{"compound": "HfTi2GeO8", "space_group": "Pmm2", "method": "PBEsol", "static εr": 39.2}
{"compound": "tetragonal Fe2As", "system": "+1.5% biaxial strain in the (001) plane", "experiment": "unstrained Fe2As (P4/nmm): volume = 13.10 Å³/atom (diffraction)", "method": "PBE", "V/N [Å3/atom]": 13.2}
{"compound": "Co3Au3Sn2", "space_group": "R-3m", "method": "LDA", "magnetic moment [μB per atom]": 0.43}
{"compound": "zinc-blende GaBi", "space_group": "F-43m", "method": "PET-OMat-S (machine-learned potential)", "K0 [GPa]": 36}